We ran DFT (PBEsol) on TiGeO4 (P21/c) (-4.5% uniaxial strain along [100]) (remark: without LO-TO splitting) and found that its highest Γ-point phonon frequency is 808 cm^-1.
When TiW (Cmmm) (+3% uniaxial strain along [010], other dimensions held) is calculated with EAM (force field) (remark: without LO-TO splitting), the highest Γ-point phonon frequency is 275 cm^-1.
We ran SevenNet-l3i5 (machine-learned potential) on MgBi2 (P6/mmm) (remark: without LO-TO splitting) and found that its highest Γ-point phonon frequency is 43 cm^-1.
We ran DFT (PBE) on RbO3Cl (R3m) (-0.8% uniaxial strain along [1-100]) (remark: without LO-TO splitting) and found that its highest Γ-point phonon frequency is 879 cm^-1.
When TaV2 Laves phase (Fd-3m) (+2.4% biaxial strain in the (001) plane) is calculated with DFT (PBE) (remark: without LO-TO splitting), the highest Γ-point phonon frequency is 350 cm^-1.
We ran MACE-MPA-0 (machine-learned potential) on ScAlSi2O7 (C2) (remark: without LO-TO splitting) and found that its highest Γ-point phonon frequency is 1053 cm^-1.
When Ga3Sc2InN6 (P3m1) is calculated with PET-OMat-S+D3(BJ) (machine-learned potential) (remark: without LO-TO splitting), the highest Γ-point phonon frequency is 668 cm^-1.
When Zn2NCl (P3m1) (+2% biaxial strain in the (0001) plane) is calculated with PET-MAD-S 1.6+D3(BJ) (machine-learned potential) (remark: without LO-TO splitting), the highest Γ-point phonon frequency is 647 cm^-1.
We ran DFT (PBEsol) on InGa2AlP4 (P-4m2) (+1.5% uniaxial strain along [001]) (remark: without LO-TO splitting) and found that its highest Γ-point phonon frequency is 438 cm^-1.
When CaCo2HfO6 (R32) is calculated with MACE-MPA-0 (machine-learned potential) (remark: without LO-TO splitting), the highest Γ-point phonon frequency is 537 cm^-1.
We ran DFT (PBE) on Ga3PAs2 (Cm) (-1% uniaxial strain along [010]) (remark: without LO-TO splitting) and found that its highest Γ-point phonon frequency is 343 cm^-1.
When Hf2SnGeO8 (Immm) is calculated with DFT (PBEsol) (remark: without LO-TO splitting), the highest Γ-point phonon frequency is 784 cm^-1.
When SrMgSe2 (R-3m) (+1.5% biaxial strain in the (0001) plane, other dimensions held) is calculated with DFT (PBEsol) (remark: without LO-TO splitting), the highest Γ-point phonon frequency is 244 cm^-1.
We ran DFT (PBEsol) on HgS (P63mc) (+2.25% biaxial strain in the (0001) plane, other dimensions held) (remark: without LO-TO splitting) and found that its highest Γ-point phonon frequency is 266 cm^-1. Experiment gives unstrained HgS (P3121) a highest zone-centre phonon of 342 cm⁻¹ (Raman and infrared spectroscopy).
We ran SevenNet-0 (machine-learned potential) on BaPdS2 (Imma) (remark: without LO-TO splitting) and found that its highest Γ-point phonon frequency is 279 cm^-1.
We ran PBE+D3(BJ) on PbZnO2 (P4/nmm) (+2% biaxial strain in the (001) plane) (remark: without LO-TO splitting) and found that its highest Γ-point phonon frequency is 464 cm^-1.
We ran RPBE on rock-salt HfN (Fm-3m) (-1% uniaxial strain along [001]) (remark: without LO-TO splitting) and found that its highest Γ-point phonon frequency is 494 cm^-1.
When RuAl (P4/mmm) (on the lattice of RuNi) is calculated with r2SCAN meta-GGA (remark: without LO-TO splitting), the highest Γ-point phonon frequency is 400 cm^-1.
When tetragonal BaTiO3 (P4mm) (on the lattice of PbTiO3) is calculated with DFT (PBEsol) (remark: without LO-TO splitting), the highest Γ-point phonon frequency is 563 cm^-1. In experiments on unstrained BaTiO3 (P4mm), the highest zone-centre phonon is 519 cm⁻¹ (polycrystal, Raman).
We ran r2SCAN meta-GGA on Ta2WRu (P4/mmm) (remark: without LO-TO splitting) and found that its highest Γ-point phonon frequency is 214 cm^-1.
We ran SevenNet-0 (machine-learned potential) on NaLaTi2O6 (I-42m) (remark: without LO-TO splitting) and found that its highest Γ-point phonon frequency is 779 cm^-1.
When 3C-SiC (F-43m) is calculated with SevenNet-l3i5 (machine-learned potential) (remark: without LO-TO splitting), the highest Γ-point phonon frequency is 694 cm^-1. In the lab, it shows a highest zone-centre phonon of 797.5 cm⁻¹ (3C (zinc blende), 292 K, FTIR reflectance).
When HfSiO4 (I41/amd) (+4.5% shear strain between [110] and [001]) is calculated with DFT (PBEsol) (remark: without LO-TO splitting), the highest Γ-point phonon frequency is 1020 cm^-1. Experimentally, unstrained HfSiO4 (I41/amd) has a highest zone-centre phonon of 1018 cm⁻¹ (Raman spectroscopy).
We ran r2SCAN meta-GGA on CuPt-ordered In2PAs (R3m) (+1% uniaxial strain along [0001], other dimensions held) (remark: without LO-TO splitting) and found that its highest Γ-point phonon frequency is 299 cm^-1.